DFT results

Within PBE, Ti2TaMoSi4 (space group Pmm2) (+0.75% biaxial strain in the (001) plane) is found to have a lattice constant a of 3.054 Å, a unit-cell edge length b of 8.195 Å, a c lattice constant of 4.872 Å, a mass per unit volume of 6.604 g cm⁻³, an avg. NN distance rNN of 2.634 Å and a min. Ta–1NN distance of 2.684 Å.

Ba₂TiSnO₆ (space group P4/mmm, no. 123) was studied in r2SCAN, where its computed E_gap equals 2.18 eV.

Pt (space group Fm3̄m, no. 225) was studied in PBEsol, where its average volume per atom equals 15.0 Å³/atom. In the lab, it shows a volume of 15.08 Å³/atom (diffraction).

Heusler TaRu₂Al (under 5 GPa pressure) was studied in PBE, where its average DOS within approximately ±0.2 eV of the Fermi level equals 0.033 states/eV per atom.

Within LAK, zinc-blende CdTe (space group F4̄3m, no. 216) (remark: without LO-TO splitting) is found to have an ω_max(Γ) of 131 1/cm. As measured, it has a highest zone-centre phonon of 141 cm⁻¹ (Raman scattering).

Within r2SCAN, Fe₂Co₄InSi (space group R3̄m, no. 166) is found to have an average DOS within approximately ±0.2 eV of the Fermi level of 0.162 states/eV per atom, a spin polarisation of the electronic states near the Fermi level of 88.47 % and a maximum local spin moment of 2.998 μB.

fcc Ni (+1.6% (111) biaxial strain) was studied in CHGNet 0.3.0 (machine-learned potential), where its energy difference ΔE with respect to the unstrained lattice equals 5.635 meV atom⁻¹ and its average in-plane stress (tensile positive) equals 4.527 GPa.

Ag₃Cu₃Sn₂ (space group Pmm2, no. 25) (+2% (001) biaxial strain) was studied in PBEsol, where its average DOS within approximately ±0.2 eV of the Fermi level equals 0.250 states/eV per atom and its average in-plane stress (tensile positive) equals 2.097 GPa.

L12 NbCo3 (space group Pm-3m) was studied in CHGNet 0.3.0 (machine-learned potential), where its longitudinal wave speed cL in a polycrystal equals 5.647 km/s, its polycrystalline shear wave velocity equals 2.583 km/s and its Debye temperature from elastic constants equals 376.7 K.

Within SCAN, cubic InP (space group F4̄3m, no. 216) (+2% (001) biaxial strain) is found to have a computed direct band gap of 0.750 eV. Measurements on unstrained InP (cubic (-43m), F-43m) find a band gap of 1.35 eV.

MgMnSe2 (space group Cm) (+0.5% biaxial strain in the (001) plane) was studied in PET-OMat-S+D3(BJ) (machine-learned potential), where its energy difference ΔE with respect to the unstrained lattice equals 0.231 meV atom⁻¹ and its average in-plane stress (tensile positive) equals 0.287 GPa.

PbVN₂ (space group R3̄m, no. 166) was studied in LAK, where its Fermi velocity averaged over the Fermi surface equals 4.895 10⁵ m/s.

La₄Bi₃ (space group I4̄3d, no. 220) was studied in r2SCAN, where its average DOS within approximately ±0.4 eV of the Fermi level equals 0.983 states/eV per atom.

Within PET-MAD-S 1.6 (machine-learned potential), PbPdCo₂O₄ (space group P2/m, no. 10) is found to have an average volume per atom of 11.4 Å³/atom.

Within r2SCAN, Sc₂In₃AlN₆ (space group Pm, no. 6) (-1% [100] uniaxial strain) is found to have a longest N–neighbour distance in the first coordination sphere of 2.383 Å and a ⟨ε⊥⟩ of 0.252 %.

Within r2SCAN, Cd₂ZnSe₃ (space group I4̄m2, no. 119) (+1% (001) biaxial strain) is found to have a strain along the (001) plane normal of -1.323 %.

In2AlNSb2 (space group I-4m2) was studied in LAK, where its average DOS within approximately ±0.2 eV of the Fermi level equals 0.143 states/eV per atom.

Within PBE+D3(BJ), CuSnO₂ (space group P4mm, no. 99) (-3% [100] uniaxial strain) is found to have an average DOS within approximately ±0.2 eV of the Fermi level of 0.408 states/eV per atom, a Fermi velocity averaged over the Fermi surface of 3.510 10⁵ m/s and a stress along the uniaxial loading direction (positive for tension) of -4.026 GPa.

Within rVV10, ThCo2 (space group P6/mmm) is found to have an average volume per atom of 18.3 Å³/atom.

Within HSE06@PBE, Ca4PSbO (space group I4mm) (+1.6% biaxial strain in the (001) plane, other dimensions held) is found to have a computed direct band gap of 2.245 eV.

Ge₂VBiS₅ (space group P3m1, no. 156) was studied in r2SCAN, where its magnetic moment per atom equals 0.22 μB/atom.

hexagonal GeSb₂Te₄ was studied in rev-vdW-DF2, where its enthalpy of formation equals -0.12 eV per atom. Measurements on it find a formation enthalpy of -79.14 kJ/mol (layered tetradymite-like, 298 K, silver-saturated, extrapolated from 455-505 K, EMF of galvanic cells).

Within PBEsol, SrZrO₃ (space group P4mm, no. 99) (remark: doubtful: it includes the strain energy of another functional's geometry) is found to have an enthalpy of formation of -3.36 eV per atom. As measured, SrZrO3 (orthorhombic perovskite, Pnma) has a formation enthalpy of -1768 kJ/mol (powder, 298.15 K, emf third-law analysis combined with binary oxide data).

ZrHfSe4 (space group P-4m2) was studied in PBEsol, where its mass per unit volume equals 7.016 g cm⁻³, its avg. NN distance rNN equals 2.661 Å, its lattice constant a equals 4.573 Å, its c lattice constant equals 6.627 Å and its average nearest-neighbor distance at the 2-coordinate Se site equals 2.661 Å.

Co₄HfZrV₄ (space group Cmmm, no. 65) was studied in PBE, where its average DOS within approximately ±0.2 eV of the Fermi level equals 0.823 states/eV per atom.

Within LDA, Na₅AlSe₂S₂ (space group P2₁, no. 4) is found to have an average electron effective mass of 0.23 m0.

Within PBEsol, GaAlP₂ (space group Ima2, no. 46) is found to have a mass per unit volume of 3.244 g cm⁻³, an avg. NN distance rNN of 2.361 Å, a lattice constant a of 7.715 Å, a unit-cell edge length b of 7.715 Å and a c lattice constant of 10.91 Å.

LaAlO3 (space group Imma) was studied in LDA, where its computed direct band gap equals 3.715 eV. Experimentally, LaAlO3 (perovskite, R-3c) has a band gap of 5.6 eV.

Within r2SCAN, In (space group Fm3̄m, no. 225) is found to have an average DOS within approximately ±0.2 eV of the Fermi level of 0.444 states/eV per atom.

Within GLLB-SC, Cd₄Zn₂Se₃Te₃ (space group Cm, no. 8) (-3.6% [010] uniaxial strain) is found to have a directionally averaged hole effective mass (harmonic mean) of 0.219 m0.

MgZnF₄ (space group Cmmm, no. 65) was studied in LDA (remark: doubtful), where its lowest zone-center optical phonon frequency (negative if imaginary) equals 57.36 1/cm.

Within PBE, Pb₇S₄Se₃ (space group R3̄m, no. 166) is found to have an average volume per atom of 28.3 Å³/atom.